First-principles data

At the DFT (LDA) level, V₃MoO₈ in Cm, monoclinic (at 6 GPa) shows a volume of 10.5 Å³/atom. According to HSE06@PBE, a sheet of GeSb2Te4 (remark: doubtful) has an ionization energy of 5.15 eV. According to PBE+rVV10L, ordered Ga₀.₅Al₀.₅Bi in R3m, rhombohedral (remark: doubtful) has a density of states within about 0.2 eV of the Fermi level of 0.060 states/eV per atom. At the rev-vdW-DF2 level, Ge₂BiGaS₅ in P3m1, trigonal shows a density of 5.079 g/cm³, a mean distance to the nearest neighbour of 2.625 Å, a lattice constant a of 3.800 Å, a lattice constant c of 15.27 Å and a mean distance from the S site to its first shell of neighbours of 2.698 Å. According to HSE03, a freestanding sheet of Bi₂SSeTe has a calculated band gap of 1.58 eV. According to MACE-MPA-0 (machine-learned potential), La2CoCuSb4 in P-4m2 (+1.5% biaxial strain in the (001) plane, other dimensions held) has an energy relative to the unstrained cell of 5.215 meV/atom and a mean in-plane stress, positive in tension of 2.168 GPa. At the WC level, CrH2 in Fm-3m (remark: not the ground state; doubtful) shows a density of states within about 0.2 eV of the Fermi level of 0.616 states/eV per atom. According to WC, NiPtCoRu in Pmmm, orthorhombic (on the lattice of FeCoPtNi) has a net magnetic moment of 0.48 μB/atom. At the DFT-PBE level, IrHf₂ZrSi₄ in Pm, monoclinic shows a density of states within about 0.2 eV of the Fermi level of 0.366 states/eV per atom. According to DFT-PBE, ordered Sn₀.₅Si₀.₅O₂ in P2₁, monoclinic has a lattice constant a of 5.315 Å, a lattice constant b of 8.973 Å, a lattice constant c of 5.384 Å, a density of 3.130 g/cm³, a mean distance to the nearest neighbour of 1.683 Å and a β of the conventional cell of 119.4 °. At the PBEsol+U level, TiZrCa₂O₆ in P4/mmm, tetragonal (remark: doubtful) shows a mean electron effective mass of 0.76 m_e. At the DFT-PBEsol level, ZnCd₂Te₃ in I-4m2, tetragonal (at 3 GPa) shows a volume of 30.2 Å³/atom. At the SevenNet-0 (machine-learned potential) level, ordered In₀.₅Al₀.₅N in P3m1, trigonal (on the lattice of InGaN2) shows a lowest optical phonon at the zone centre (negative if imaginary) of 152.2 cm⁻¹. According to DFT (LDA), hexagonal close-packed Cd (remark: without LO-TO splitting) has a highest zone-center phonon frequency of 118 cm-1. According to SevenNet-0 (machine-learned potential), ZrWN2 in P3m1 has a bulk modulus of 319 GPa. At the DFT-PBEsol level, Fe in Fm-3m (remark: doubtful) shows a bulk modulus of 317 GPa. Experimentally, Fe (bcc, Im-3m) has a bulk modulus of 168.3 GPa. According to HSE03, Mn₂CaSi₄O₁₂ in C2, monoclinic has a net magnetic moment of 0.42 μB/atom. At the DFT (LDA) level, GaCuSi in P4/nmm, tetragonal (-4.5% biaxial strain in the (001) plane, other dimensions held) (remark: doubtful) shows an energy relative to the unstrained cell of 47.93 meV/atom. At the DFT-PBEsol level, Fe₂O₃ in R-3c, rhombohedral (+1% biaxial strain in the (10-10) plane) shows a density of states within about 0.2 eV of the Fermi level of 0.720 states/eV per atom, a spin polarisation near the Fermi level of -96.81 %, a largest spin moment on one atom of 0.940 μB, an energy relative to the unstrained cell of 0.050 meV/atom and a mean in-plane stress, positive in tension of 2.271 GPa. In the lab, unstrained Fe2O3 (α, corundum, R-3c) shows an ordered moment of 5 μB (for Fe). According to DFT-PBEsol, LiAgSe in P4/nmm (-2% biaxial strain in the (001) plane) (remark: doubtful: the k-mesh, or the interpolation on it, may be too coarse) has a lattice constant c of 6.634 Å, a density of 6.368 g/cm³, a mean distance to the nearest neighbour of 2.590 Å, a shortest distance from Ag to its first shell of neighbours of 2.701 Å, a longest distance from Ag to its first shell of neighbours of 3.028 Å and a strain normal to the (001) plane of 1.757 %. According to PET-OMAD-S (machine-learned potential), a sheet of HfZrSe6 (+1% biaxial strain in its plane) has an energy relative to the unstrained cell of 1.491 meV/atom and a mean in-plane stress, positive in tension of 0.948 N/m. At the MACE-MPA-0 (machine-learned potential) level, TiPbLa₂O₆ in I4/m, tetragonal (remark: without LO-TO splitting) shows a highest zone-center phonon frequency of 703 cm-1. According to DFT-PBEsol, Ni₃CoGeSi₃ in Pm, monoclinic (at 6 GPa) has a longest distance from Ge to its first shell of neighbours of 2.626 Å and a change in volume of -2.990 %. According to PET-OMat-S (machine-learned potential), Ta₇ZrSi₈ in Amm2, orthorhombic has a volume of 16.4 Å³/atom. At the PET-OMAD-S (machine-learned potential) level, Sn₃Ti₃N₈ in P-6, hexagonal shows an elastic constant C11 of 137.6 GPa, an elastic constant C12 of 115.0 GPa, an elastic constant C13 of 90.74 GPa, an elastic constant C33 of 248.6 GPa and an elastic constant C44 of -19.40 GPa. At the DFT-r2SCAN level, CoAl2O4 in Fd-3m (remark: not the ground state) shows a volume of 9.5 Å³/atom. At the DFT-r2SCAN level, Ta₂HfSi₆ in C222, orthorhombic shows a volume of 14.9 Å³/atom. At the DFT-PBE level, CoPtSi in P3m1, trigonal shows a density of states within about 0.2 eV of the Fermi level of 0.629 states/eV per atom, a spin polarisation near the Fermi level of -39.29 % and a largest spin moment on one atom of 0.756 μB. According to PET-OMat-S (machine-learned potential), AlSc₂YN₄ in I-4m2, tetragonal (-1.5% biaxial strain in the (001) plane) has a volume of 11.6 Å³/atom. According to DFT-PBE, FeZr₆Te₂ in P-62m, hexagonal (+3% biaxial strain in the (0001) plane) has a lattice constant a of 8.069 Å, a lattice constant c of 3.524 Å, a density of 7.174 g/cm³, a mean distance to the nearest neighbour of 2.842 Å, a shortest distance from Fe to its first shell of neighbours of 2.608 Å and a longest distance from Fe to its first shell of neighbours of 2.608 Å. As measured, unstrained FeZr6Te2 (P-62m) has a = 7.757, c = 3.625 Å (powder XRD). At the HSE06@PBE level, NbLuO₄ in P-4m2, tetragonal shows a calculated band gap of 3.94 eV. According to DFT-PBEsol, InSc₂N₃ in C2/m, monoclinic has a lattice constant a of 14.00 Å, a lattice constant b of 3.220 Å, a lattice constant c of 6.388 Å, a density of 5.856 g/cm³, a mean distance to the nearest neighbour of 2.232 Å and a β of the conventional cell of 103.6 °.